Simulation summary

An antimony substitutional on mercury (Sb_Hg) in HgCuAgI4 (P222) (1 in every 4 substituted) was studied in GFN1-xTB (tight binding), where its computed width of the largest electronic gap close to EF equals 2.171 eV and its computed ε(lowest unoccupied) − ε(highest occupied) equals 0.000 eV.
Within LDA, the (100) surface of VMoPt4 (C2/m) (16.8 Å film) is found to have an average DOS within approximately ±0.2 eV of the Fermi level of 0.950 states/eV per atom.
Within PET-OMat-S (machine-learned potential), TiTa2C3 (P-3m1) is found to have a mean atomic volume of 10.9 Å^3/atom.
Within PBEsol, a nickel substitutional on platinum (Ni_Pt) in yttrium platinum bismuthide (F-43m) (1 in every 8 substituted) (remark: doubtful) is found to have an energy of substitution of 1.06 eV.
Within PET-OMat-S (machine-learned potential), an Al3ZnC3(11-20) slab (R3m) (5.1-Å-thick slab) is found to have a specific surface energy of 1.65 J m-2.
A nanosheet of Bi2OSe2 was studied in HSE06@PBE, where its computed width of the largest electronic gap close to EF equals 1.520 eV and its computed ε(lowest unoccupied) − ε(highest occupied) equals 1.520 eV.
TiSiCO6 (P2) was studied in PBE (remark: doubtful: the cell and its end members may not have kept one structure), where its mixing energy relative to TiSi2O6 and TiC2O6 in the C222 structure equals -0.614 meV per atom.
Al2Y3 (P42/mnm) was studied in PBE, where its a-axis length equals 8.245 angstrom, its lattice parameter c equals 7.630 angstrom, its density equals 4.107 g/cm³, its mean nearest-neighbour distance equals 3.006 angstrom and its closest atom–atom distance equals 2.769 angstrom. Experiment gives it a = 8.239, c = 7.648 Å. Experiment gives Al2Y3 (phase not stated) a density of 4.101 g/cm³ (X-ray density).
Within PBE, a TaSrNO2(010) slab (Pmc21) (17.2-Å-thick slab) is found to have an electron affinity of 3.98 eV.
A slab model of the (0001) surface of IrRu (t_film ≈ 9 Å, surface ∥ parent {0001}_hex) was studied in PBEsol, where its work function Φ equals 5.53 eV.
Within r2SCAN, Cd4MgO5 (Cm) (remark: doubtful: it includes the strain energy of another functional's geometry) is found to have a formation energy of -1.51 eV/atom.
Bi2Sb2Se3Te3 (Cm) was studied in MACE-MPA-0+D3(BJ) (machine-learned potential) (remark: without LO-TO splitting), where its highest Γ-point phonon frequency equals 179 1/cm.